## monoclinic Ga4SnSe7 (Pc), on the r2SCAN+rVV10 structure
CAM-B3LYP results
calculated Eg (direct): 5.26 eV
expt.: band gap 2.55 eV

## CsCuZrS3 (Cmcm), on the r2SCAN structure
CAM-B3LYP results
calculated Eg (direct): 4.19 eV
expt.: band gap 1.42 eV (diffuse reflectance)

## orthorhombic SrZrO3 (Pnma), on the r2SCAN structure
CAM-B3LYP results
calculated Eg (direct): 8.60 eV

## epsilon-TeI4
HSE results
calculated Eg (direct): 2.74 eV

## α-Cs3Sb2Cl9 (P321)
GGA-PBE results
calculated Eg (direct): 2.54 eV
expt.: Cs3Sb2Cl9 (orthorhombic beta phase, Pnma): optical gap 2.86 eV (UV-vis absorption)

## trigonal Rb2ZrF6 (P-3m1)
HSEsol results
calculated Eg (direct): 9.28 eV

## chalcopyrite CuGaSe2 (I-42d), on the r2SCAN structure
r2SCAN0 results
calculated Eg (direct): 2.24 eV
expt.: band gap 1.68 eV (chalcopyrite, 300 K)

## Ba3GeS5 (Pnma), on the r2SCAN+rVV10 structure
CAM-B3LYP results
calculated Eg (direct): 6.10 eV
expt.: band gap 3.0 eV (orthorhombic, single crystal)